AlAgTi [I4mm, no. 107]
functional: PBEsol
remark: without LO-TO splitting
highest-frequency Γ mode without LO–TO splitting: 308 cm^-1

AlTa3C [Pm-3m, no. 221]
functional: SevenNet-l3i5 (machine-learned potential)
remark: without LO-TO splitting
highest-frequency Γ mode without LO–TO splitting: 542 cm^-1

PdCd [P-6m2, no. 187]
functional: r2SCAN
remark: without LO-TO splitting
highest-frequency Γ mode without LO–TO splitting: 197 cm^-1

rock-salt TaC, at 5 GPa
functional: PET-OMAD-S (machine-learned potential)
remark: without LO-TO splitting
highest-frequency Γ mode without LO–TO splitting: 580 cm^-1

GaAg [P-6m2, no. 187]
functional: r2SCAN
remark: without LO-TO splitting
highest-frequency Γ mode without LO–TO splitting: 179 cm^-1

atokite (SnPd3)
functional: PET-OMAD-S (machine-learned potential)
remark: without LO-TO splitting
highest-frequency Γ mode without LO–TO splitting: 203 cm^-1

Cu2O [Pn-3m, no. 224], +1% [001] uniaxial strain
functional: PBEsol
remark: without LO-TO splitting
highest-frequency Γ mode without LO–TO splitting: 657 cm^-1
lab value: unstrained Cu2O (Pn-3m): highest zone-centre phonon = 79 meV (Γ4- (Γ15-) mode)

CsCl-type AlCo, at 9 GPa
functional: LDA
remark: without LO-TO splitting
highest-frequency Γ mode without LO–TO splitting: 372 cm^-1

cubic perovskite MgKH3
functional: vdW-DF-cx
remark: without LO-TO splitting
highest-frequency Γ mode without LO–TO splitting: 1177 cm^-1

NaCl-type ScS, +2% (111) biaxial strain
functional: r2SCAN
remark: without LO-TO splitting
highest-frequency Γ mode without LO–TO splitting: 304 cm^-1

B2 RhGa [Pm-3m]
functional: PBEsol
remark: without LO-TO splitting
highest-frequency Γ mode without LO–TO splitting: 194 cm^-1

half-Heusler BiNiY
functional: PBEsol
remark: without LO-TO splitting
highest-frequency Γ mode without LO–TO splitting: 186 cm^-1

SnCsP [P4/nmm, no. 129]
functional: PBEsol
remark: without LO-TO splitting
highest-frequency Γ mode without LO–TO splitting: 386 cm^-1

AlAs, +0.8% (111) biaxial strain
functional: PBEsol
remark: without LO-TO splitting
highest-frequency Γ mode without LO–TO splitting: 351 cm^-1
lab value: unstrained AlAs (zinc blende, F-43m): highest zone-centre phonon = 363 cm⁻¹ (Raman)

GaB2P3 [P3m1, no. 156]
functional: PBE
remark: without LO-TO splitting
highest-frequency Γ mode without LO–TO splitting: 741 cm^-1

chalcopyrite GaLiTe2 [I-42d, no. 122]
functional: PBEsol
remark: without LO-TO splitting
highest-frequency Γ mode without LO–TO splitting: 321 cm^-1
lab value: highest zone-centre phonon = 340 cm⁻¹ (Raman and infrared spectra)

TiS2 [I41/amd, no. 141]
functional: PBEsol
remark: without LO-TO splitting
highest-frequency Γ mode without LO–TO splitting: 320 cm^-1

CaAl2C2 [P-3m1]
functional: PBEsol
remark: without LO-TO splitting
highest-frequency Γ mode without LO–TO splitting: 594 cm^-1

D022 Al3Ti
functional: PBEsol
remark: without LO-TO splitting
highest-frequency Γ mode without LO–TO splitting: 349 cm^-1

rock-salt BaO [Fm-3m]
functional: PBEsol
remark: doubtful; without LO-TO splitting
highest-frequency Γ mode without LO–TO splitting: 78 cm^-1
lab value: highest zone-centre phonon = 146 cm⁻¹ (infrared TO mode)

antifluorite Li2S, -1.5% (110) biaxial strain
functional: PET-MAD-S 1.6 (machine-learned potential)
remark: without LO-TO splitting
highest-frequency Γ mode without LO–TO splitting: 392 cm^-1
lab value: unstrained Li2S (Fm-3m): highest zone-centre phonon = 373 cm⁻¹ (powder, Raman spectroscopy)

Y2InN3 [P-3m1]
functional: optB88-vdW
remark: without LO-TO splitting
highest-frequency Γ mode without LO–TO splitting: 552 cm^-1

Cu2PtNi [I4/mmm, no. 139]
functional: EAM (force field)
remark: without LO-TO splitting
highest-frequency Γ mode without LO–TO splitting: 277 cm^-1

Ti2PtRh [P4/mmm, no. 123]
functional: PET-OMat-S (machine-learned potential)
remark: without LO-TO splitting
highest-frequency Γ mode without LO–TO splitting: 287 cm^-1

cubic BaF2 [Fm-3m], +1.5% uniaxial strain along [110]
functional: PBEsol
remark: without LO-TO splitting
highest-frequency Γ mode without LO–TO splitting: 243 cm^-1
lab value: unstrained BaF2 (fluorite, Fm-3m): highest zone-centre phonon = 240.9 cm⁻¹ (single crystal, 300 K, Raman spectroscopy)

layered CoLiO2 [R-3m, no. 166], +0.75% (0001) biaxial strain
functional: RPBE
remark: without LO-TO splitting
highest-frequency Γ mode without LO–TO splitting: 551 cm^-1
lab value: unstrained CoLiO2 (rhombohedral layered, R-3m): highest zone-centre phonon = 595 cm⁻¹ (Raman spectroscopy)

hcp Re [P63/mmc, no. 194], -2.4% (0001) biaxial strain
functional: r2SCAN
remark: without LO-TO splitting
highest-frequency Γ mode without LO–TO splitting: 131 cm^-1

AlB2N2P [P3m1], +0.75% biaxial strain in the (0001) plane
functional: PBEsol
remark: without LO-TO splitting
highest-frequency Γ mode without LO–TO splitting: 1040 cm^-1

Sr3NBi [Pm-3m, no. 221]
functional: PET-OMAD-S (machine-learned potential)
remark: without LO-TO splitting
highest-frequency Γ mode without LO–TO splitting: 243 cm^-1

ZrN [Fm-3m], on the lattice of TiN
functional: r2SCAN
remark: without LO-TO splitting
highest-frequency Γ mode without LO–TO splitting: 727 cm^-1

Ga2Au [Fm-3m, no. 225], at 10 GPa
functional: r2SCAN
remark: without LO-TO splitting
highest-frequency Γ mode without LO–TO splitting: 182 cm^-1

TiAgNiAl [P4mm]
functional: MACE-MPA-0 (machine-learned potential)
remark: without LO-TO splitting
highest-frequency Γ mode without LO–TO splitting: 269 cm^-1